## WZrNb in Imma, in the NbVW lattice
vdW-DF2 results
near-Fermi-level density of states (DOS, window half-width ≈ 0.2 eV): 0.837 states/eV per atom

## Nb2Ta2AsN3 in Pmm2
HSEsol results
calculated minimum direct band gap: 0.769 eV

## Sc2YAlN4 in P4mm
HSE06 results
remark: doubtful: two programs disagree under PBEsol; without LO-TO splitting
highest optical phonon frequency at Γ: 795 cm-1

## Hg6S3Se2Te in P3m1
PBEsol results
lowest optical-branch frequency at the BZ center (negative for an imaginary mode): 13.83 cm-1

## InAuSTe in Cc
r2SCAN results
harmonic mean of the directional hole effective masses: 0.946 m0

## Ga2InAg3Te6 in C2
AM05 results
remark: doubtful: it includes the strain energy of another functional's geometry
mixing energy relative to AgGaTe2 and AgInTe2 in the P-4m2 structure: -0.889 meV atom⁻¹

## SrCsCO3F in P-6m2
vdW-DF2 results
lowest optical-branch frequency at the BZ center (negative for an imaginary mode): 90.89 cm-1

## ScZrV2Sb2 in I4mm
rev-vdW-DF2 results
formation energy per atom: -0.49 eV/atom

## Zr2SSeTe2 in P3m1
SOGGA11 results
near-Fermi-level density of states (DOS, window half-width ≈ 0.2 eV): 0.176 states/eV per atom

## LaZnAuAg in R3m
HSE03 results
V/N: 22.7 Å3/atom

## YSi in P21/m
PBEsol results
V/N: 21.1 Å3/atom

## PdMoHf2 in P4/mmm
LDA results
V/N: 17.1 Å3/atom

## TiLuGe in P4/nmm
LDA results
near-Fermi-level density of states (DOS, window half-width ≈ 0.2 eV): 0.884 states/eV per atom

## CuPdHf in P4/nmm
PBEsol results
resistivity ρ at 300 K: 13.1 μΩ-cm

## ordered Ga0.25Al0.75N in P-43m
GW (G0W0@r2SCAN) results
calculated bandgap energy: 4.92 eV
experiment: Ga0.25Al0.75N (alloy, wurtzite, P63mc): band gap 5.25 eV (film, 300 K, deep-UV photoluminescence)

## MoCa2O5 in C2, at a pressure of 6 GPa
r2SCAN results
V/N: 14.0 Å3/atom

## Ru2YGeAs in I4mm
LDA results
remark: doubtful: it includes the strain energy of another functional's geometry
formation energy per atom: -0.72 eV/atom

## InYAgNaI6 in R3, (0001)-plane biaxial strain: +1%
PBEsol results
V/N: 38.2 Å3/atom

## Ni2BaGe2O7 in I4/mmm
PBEsol results
remark: not the ground state; without LO-TO splitting
highest optical phonon frequency at Γ: 633 cm-1

## TaYO4 in I41/amd
LAK results
remark: doubtful: it includes the strain energy of another functional's geometry
formation energy per atom: -3.55 eV/atom
experiment: TaYO4 (M' monoclinic, P2/c): formation enthalpy -2067 kJ/mol (powder, 298 K, oxide melt solution calorimetry with literature oxide enthalpies)

## NaRhSe2 in P-3m1
PBEsol results
remark: doubtful
one-third of the trace of the high-frequency dielectric tensor: 15.15
mean phonon thermal conductivity κph at a temperature of 300 K: 7.756 W/mK
lattice thermal conductivity perpendicular to the c axis at room temperature: 10.65 W/mK
κL along the c axis at room temperature: 1.966 W/mK
isotropic average of the lattice thermal conductivity tensor at room temperature in the absence of isotopic disorder: 7.922 W/mK
direction-averaged n(0): 3.892

## Ti2Hf in P6/mmm
rev-vdW-DF2 results
lowest optical-branch frequency at the BZ center (negative for an imaginary mode): 131.3 cm-1

## Pd5SbGe in P4/mmm
MACE-MPA-0 (machine-learned potential) results
remark: without LO-TO splitting
highest optical phonon frequency at Γ: 224 cm-1

## LiYO2 in R-3m
WC results
calculated bandgap energy: 3.36 eV

## CdGa2O4 in P-42m
PET-OMAD-S (machine-learned potential) results
VRH shear modulus G: 22.35 GPa
Hill Young's modulus EH: 62.17 GPa
C11: 107.9 GPa
C12: 103.8 GPa
C13: 68.31 GPa
C33: 159.9 GPa

## Pt7Ir in Fm-3m
r2SCAN+SOC results
calculated bandgap energy: 0.00 eV

## Zn2HgCa3Te6 in P3m1
LDA results
V/N: 34.7 Å3/atom

## MgHfIrZn in F-43m
rVV10 results
near-Fermi-level density of states (DOS, window half-width ≈ 0.2 eV): 0.564 states/eV per atom
Fermi-surface average of vF: 4.905 10⁵ m/s

## 2H-MoTe2 in P63/mmc, +2% [11-20] uniaxial strain
RS-DDH results
calculated bandgap energy: 1.00 eV
experiment: unstrained MoTe2 (2H, P63/mmc): band gap 1.0 eV

## Rb4OSe in P4/mmm
PBEsol results
calculated minimum direct band gap: 1.246 eV

## SnPt2MgSr in I-4m2
PET-MAD-S 1.6 (machine-learned potential) results
VRH shear modulus G: 29.80 GPa
Hill Young's modulus EH: 79.81 GPa
C11: 114.4 GPa
C12: 54.48 GPa
C13: 71.74 GPa
C33: 126.8 GPa

## NiBaSi2 in R3m
WC results
V/N: 20.4 Å3/atom